Calculated properties

When Mn2FeCo9 in P4/mmm is calculated with DFT (PBE), the volume is 11 Å³/atom.

When CoNi3Al4 in P4/mmm, No. 123 (under biaxial strain of -1.5% in the (001) plane) is calculated with DFT (PBEsol), the volume is 12 Å³/atom.

When HfTa3C4 in C2/m (+2% biaxial strain in the (100) plane) is calculated with PET-OMat-S (machine-learned potential), the volume is 12 Å³/atom.

When 4H diamond (C) is calculated with DFT-LDA, the volume is 6 Å³/atom. Measurements on C (Fd-3m) find a volume of 5.67 Å³/atom (323 K, diffraction).

We ran CHGNet 0.3.0 (machine-learned potential) on BaPd2P2 in P4/mmm (at 2 GPa) and found that its volume is 21 Å³/atom.

When In3N2As in Imm2 (+1% biaxial strain in the (001) plane) is calculated with DFT (PBEsol), the volume is 19 Å³/atom.

When PdNiGe in Amm2 is calculated with DFT (PBEsol), the volume is 13 Å³/atom.

We ran PET-MAD-S 1.6 (machine-learned potential) on Ga4Cl7 in R-3m (at 4 GPa) and found that its volume is 23 Å³/atom.